First-principles data

formula, space group, case, functional, remark, result, observed
Ge7S3Se4, Cm, -, DFT-HSE06, -, computed maximum gap around the Fermi energy 0.447 eV; computed HOMO-LUMO gap 0.447 eV, -
Mg2Zn5Te7, Imm2, -, HSEsol, -, computed maximum gap around the Fermi energy 2.334 eV; computed HOMO-LUMO gap 2.334 eV, -
ordered Sn0.4Ge0.6S0.2Te0.8, Cm, "Ga_Ge center (6-fold site), 1 out of 9", LAK, -, computed maximum gap around the Fermi energy 0.470 eV; computed HOMO-LUMO gap 0.000 eV, -
Mg2VO3, Immm, "neutral Va_V center, cell size N_atoms = 48", DFT-PBEsol, "doubtful: the moment doesn't fit the electron count, so bands are partly filled on this k-mesh", computed maximum gap around the Fermi energy 1.386 eV; computed HOMO-LUMO gap 0.000 eV, -
tetragonal germanium(IV) sulfide, I-42d, "neutral Ge_i center, cell size N_atoms = 30", evGW0@r2SCAN, -, computed maximum gap around the Fermi energy 2.882 eV; computed HOMO-LUMO gap 2.882 eV, "undoped GeS2 (amorphous): optical gap 3.2 eV (298 K, approximate)"
MgCd5S6, P3m1, "As_S center (site 2 of 6), 1 out of 18", r2SCAN-L, -, computed maximum gap around the Fermi energy 1.218 eV; computed HOMO-LUMO gap 0.000 eV, -
GaBPSb, P3m1, "Sn_P center, 1 out of 9", DFT-HSE06, -, computed maximum gap around the Fermi energy 0.797 eV; computed HOMO-LUMO gap 0.000 eV, -
scandium oxyfluoride, Pnma, "P_O center, 1 out of 16", r2SCAN0, doubtful, computed maximum gap around the Fermi energy 2.887 eV, -
MnN4H8Cl2, C2/m, -, DFT-HSE06, -, computed maximum gap around the Fermi energy 4.860 eV; computed HOMO-LUMO gap 4.860 eV; highest spin moment of any atom 4.505 μ_B, -
haydeeite (MgH6Cu3O6Cl2), -, "neutral Va_Cu center, cell size N_atoms = 36", r2SCAN+D4, "doubtful: the moment doesn't fit the electron count, so bands are partly filled on this k-mesh", computed maximum gap around the Fermi energy 2.194 eV; computed HOMO-LUMO gap 0.000 eV, -
Fr2NbSeBr5, I4mm, -, DFT-HSE06, -, computed maximum gap around the Fermi energy 2.320 eV; computed HOMO-LUMO gap 2.320 eV, -
In2AlPSb2, I-4m2, "Si_Al center, 1 out of 5", MGGAC, -, computed maximum gap around the Fermi energy 1.092 eV; computed HOMO-LUMO gap 0.000 eV, -
ilmenite-type zinc metastannate, R-3, "Cd_Sn center, 1 out of 8", SOGGA11, -, computed maximum gap around the Fermi energy 1.764 eV; computed HOMO-LUMO gap 0.222 eV, "undoped ZnSnO3 (R-3): optical gap 3.7 eV (at an unstated temperature, by optical absorption)"
ordered In0.4Al0.6As0.8Sb0.2, I-4m2, "neutral Va_As center (site 1 of 2), cell size N_atoms = 30", DFT-PBEsol, -, computed maximum gap around the Fermi energy 0.563 eV; computed HOMO-LUMO gap 0.000 eV, -
Ca3Mn6S2I16, P1, distant dopant pair, DFT (LDA), -, computed maximum gap around the Fermi energy 0.321 eV; computed HOMO-LUMO gap 0.000 eV, -
ScInW2O8, P-3m1, "Mo_W center, with 16.7% molybdenum", DFT-HSE06, -, computed maximum gap around the Fermi energy 4.679 eV; computed HOMO-LUMO gap 4.679 eV, -
stannite CCdTS, I-42m, "Si_Sn center, 1 out of 4", DFT-HSE06, -, computed maximum gap around the Fermi energy 1.369 eV; computed HOMO-LUMO gap 1.369 eV, "undoped Cu2CdSnS4 (tetragonal, I-42m): band gap 1.38 eV"
In4Ga4Se7Te, Pm, "neutral Ga-on-In antisite (site 1 of 4), 32-atom cell", r2SCAN+D3(BJ)-ATM, -, computed maximum gap around the Fermi energy 0.922 eV; computed HOMO-LUMO gap 0.922 eV, -
MgZn2WO6, R3, "neutral Va_O center (4-fold site), cell size N_atoms = 40", DFT-HSE06, -, computed maximum gap around the Fermi energy 2.094 eV; computed HOMO-LUMO gap 2.094 eV, -
delafossite AgInO2, R-3m, -, PBEsol0, -, computed maximum gap around the Fermi energy 2.251 eV; computed HOMO-LUMO gap 2.251 eV, optical gap 1.9 eV (optical onset)
wolframite-type gallium tantalate, -, -, DFT (LDA), -, computed maximum gap around the Fermi energy 3.361 eV; computed HOMO-LUMO gap 3.361 eV, "band gap 4.61 eV (powder, diffuse reflectance)"
BiAt, C2/m, -, HSE06+D3(BJ), -, computed maximum gap around the Fermi energy 0.784 eV; computed HOMO-LUMO gap 0.784 eV, -
Al6C3N2, R-3m, "Rh substituting for Al (next to 1 N), 1 in 24", DFT-HSE06, "doubtful: the moment doesn't fit the electron count, so bands are partly filled on this k-mesh", computed maximum gap around the Fermi energy 1.515 eV; computed HOMO-LUMO gap 0.000 eV; total spin magnetic moment of the cell 1 μ_B; highest spin moment of any atom 0.569 μ_B, -
sodium tricyanomethanide, P-1, "O_N center (site 1 of 3), 1 out of 18", HSEsol, -, computed maximum gap around the Fermi energy 3.358 eV; computed HOMO-LUMO gap 3.358 eV; total spin magnetic moment of the cell 1 μ_B; highest spin moment of any atom 0.321 μ_B, -